Computed values

LiCs2AsI6 in P4/mmm, +2% (001) biaxial strain by DFT (PBEsol) => V/N 39.9 A^3/atom
Cd3PAs in Cmme by MACE-MPA-0 (machine-learned potential) => lowest zone-centre optic mode frequency (negative when imaginary) -57.29 1/cm
PbZnLa2Si2 in Imm2 by optB88-vdW => density of states within about 0.2 eV of the Fermi energy 0.385 states/eV per atom
BiCdO2Cl in P21/m, uniaxially strained by +0.5% along [001] by PBE+D3(BJ) => a-axis lattice constant 6.084 angstrom, lattice parameter b 4.189 angstrom, unit cell dimension c 7.643 angstrom, volumetric mass density 6.752 g/cm^3, average nearest-neighbour interatomic distance 2.262 angstrom, shortest Cl–neighbor distance in the first coordination shell 2.537 angstrom; vs expt.: BiCdO2Cl (P21/m): a = 7.588, b = 4.14, c = 6.059 Å (293 K, powder X-ray diffraction, on the paper's own axes)
OsAs2 in Pnnm, with the lattice vectors of FeAs2 by DFT (r2SCAN) => compression modulus 317 GPa
HfSi5N8 in Pm by GFN1-xTB (tight binding) => compression modulus 163 GPa
strontium titanate in Amm2, uniaxially strained by -1.5% along [001] by DFT (r2SCAN) (remark: doubtful) => V/N 11.9 A^3/atom; vs expt.: unstrained SrTiO3 (Pm-3m): volume = 11.85 Å³/atom (diffraction)
Zr2SnCGe2 in I-4m2, -4.5% (001) biaxial strain by DFT (r2SCAN) => strain perpendicular to the (001) plane 6.959 %
Pd3Cr2Na in Imma by DFT (PBE) => maximum site-projected spin moment 3.430 μ_B
ordered Na2Mo0.5W0.5O4 in F-43m, uniaxially strained by +2.4% along [110] by optB88-vdW (remark: doubtful) => electron effective mass 7.38 m_0
Fe2Mg2OF6 in Fd-3m by DFT (r2SCAN) => total magnetic moment per atom 0.00 μB per atom
Ni3CoGe2Si2 in Pm, uniaxially strained by -1.5% along [010] by PET-OMat-S (machine-learned potential) => V/N 12.7 A^3/atom
ordered WSe0.25S1.75 in Cm, -3.6% biaxial (100) strain at constant perpendicular cell length by PBE+D3(BJ) (remark: doubtful) => electron effective mass 0.39 m_0
boron nitride in P-6m2 by vdW-DF-cx => C33 47.78 GPa, C44 8.96 GPa, VRH Poisson's ratio 0.225; vs expt.: BN (F-43m): Poisson's ratio = 0.12 (single crystal, dense-aggregate value from single-crystal elastic constants)
BAlP2 in R3m by DFT (PBEsol) (remark: without LO-TO splitting) => maximum zone-center phonon frequency (no LO-TO splitting) 706 1/cm
Ni2Hf in Fd-3m, with the lattice vectors of HfZn2 by AM05 => density of states within about 0.2 eV of the Fermi energy 0.644 states/eV per atom, maximum site-projected spin moment 0.000 μ_B